With r²SCAN50, we obtain for TeO₃ (P6₃22, No. 182) an absorption edge at α = 10 μm⁻¹ of 5.444 eV, a reflectivity at 589 nm of 9.323 %, a refractive index at 589 nm of 1.879, an extinction coefficient at 589 nm of 0.000, a refractive index at 193 nm of 2.070 and an extinction coefficient at 193 nm of 0.213. Calculations on Na4Li4HfTiO8 (P-1) with LAK (remark: doubtful) yield an effective mass of electrons of 2.37 m0. Calculations on SrSn₂Se₃ (Immm, No. 71) (-1.2% axial strain in the [010] direction) with PBEsol yield an E_strain of 1.851 meV per atom and an axial stress under uniaxial loading (tensile positive) of -1.693 GPa. Calculations on SrAu₂In₂ (P4/nmm, No. 129) with r²SCAN+SOC yield a density of states within about 0.2 eV of the Fermi energy of 0.428 states/eV per atom. Calculations on V2WO8 (P1) (P1 order with 30% unlike pairs) with r2SCAN yield an energy difference ΔE with respect to the Cm arrangement having 20% dissimilar-atom pairs of 21.50 meV per atom. Calculations on AgSn2Bi (P21/m) with OFR2 yield a calculated band gap Eg of 0.00 eV. Calculations on O'3-NaNiO₂ (+0.75% isotropic strain within the (001) plane) with LDA yield a density of states within about 0.2 eV of the Fermi energy of 0.359 states/eV per atom, a ⟨vF⟩ of 1.436 10⁵ m/s, a spin polarization near the Fermi level of 92.77 %, a maximum atom-resolved spin moment of 0.687 μ_B, an E_strain of 1.042 meV per atom and a direction-averaged in-plane stress σip (positive for tension) of 2.356 GPa. Experiment gives unstrained NaNiO2 (monoclinic Jahn-Teller distorted layered structure, C2/m) an ordered moment of 1 μB (powder, for Ni, neutron diffraction). Calculations on C12H8AuN5O3 (C2) with r²SCAN+D3(BJ)-ATM (remark: doubtful) yield a hole conductivity effective mass (directional harmonic mean) of 2.385 m0. Calculations on V₆AlGa (P-4m2, No. 115) ((001) in-plane biaxial strain of -1.5%, no out-of-plane cell relaxation) with r2SCAN yield a density of states within about 0.4 eV of the Fermi energy of 1.173 states/eV per atom, a spin polarization near the Fermi level of -11.15 % and a maximum atom-resolved spin moment of 0.588 μ_B. Calculations on V₄CuNi₃ (Fmm2, No. 42) (-0.75% isotropic strain within the (001) plane) with r2SCAN yield a cell length a of 4.912 Å, a b lattice parameter of 8.288 Å, a length of lattice vector c of 9.200 Å, a D_calc of 7.862 g/cc, a mean NN distance of 2.451 Å and a smallest first-neighbour distance of copper of 2.456 Å. With HSE06+D3, we obtain for HfSe3 (P21/m) (-0.75% uniaxial strain along [010]) a maximum first-shell bond length around selenium of 2.857 Å and an average Poisson strain of 0.153 %. With MACE-MPA-0 (machine-learned potential), we obtain for BaNiGe₂ (Cmcm, No. 63) an average volume per atom of 22.2 Å^3/atom. With PET-OMat-S (machine-learned potential), we obtain for TiNb₂Mn₃ (P4/mmm, No. 123) an incompressibility of 191 GPa. Calculations on WMnFeGa (P-42m, No. 111) with N12 yield a calculated band gap Eg of 0.00 eV. With r²SCAN+rVV10, we obtain for Lu₃PdNi₂ (P4/mmm, No. 123) (+2% isotropic strain within the (100) plane) a density of states within about 0.2 eV of the Fermi energy of 0.597 states/eV per atom, an E_strain of 8.181 meV per atom and a direction-averaged in-plane stress σip (positive for tension) of 3.762 GPa. Calculations on VTa₂NiSi₄ (Pmm2, No. 25) (at 3 GPa) with HSE12s yield a calculated band gap Eg of 0.00 eV. Calculations on Cd2RhAl3 (R-3m) (at 10 GPa) with PET-OMat-S (machine-learned potential) yield an elastic modulus C44 of 59.50 GPa, a Poisson's ratio νH in the Hill approximation of 0.332, a longitudinal sound velocity vl (polycrystalline) of 5.412 km/s, a transverse sound velocity vt of the polycrystalline aggregate of 2.716 km/s and a θD^el of 360.1 K. With SevenNet-0 (machine-learned potential), we obtain for Hf₂CBi (P6₃/mmc, No. 194) (remark: without LO-TO splitting) a highest-frequency Γ mode without LO–TO splitting of 443 1/cm. With DSH, we obtain for InSbF₆ (R-3, No. 148) (in the unit cell of InAsF₆) a calculated band gap Eg of 6.03 eV. Calculations on LaAlO (P4/nmm) (+1% biaxial strain in the (001) plane) with r2SCAN yield a (001) out-of-plane strain of -0.557 %. With r2SCAN, we obtain for NaLaTi2O6 (P4/mmm) (+1.6% uniaxial strain along [110]) an E_strain of 2.282 meV per atom and an axial stress under uniaxial loading (tensile positive) of 4.224 GPa. Calculations on Pb₃CGe₂ (Imm2, No. 44) (at 6 GPa) with PBEsol yield an average volume per atom of 24.2 Å^3/atom. With HISS, we obtain for TiIrCu4 (F-43m) (+1.2% biaxial strain in the (001) plane) a density of states within about 0.2 eV of the Fermi energy of 0.636 states/eV per atom, an E_strain of 3.425 meV per atom and a direction-averaged in-plane stress σip (positive for tension) of 3.558 GPa. Calculations on CaPdBN (P4/nmm) with PET-OMat-S (machine-learned potential) yield a ΔHf of -0.97 eV atom⁻¹.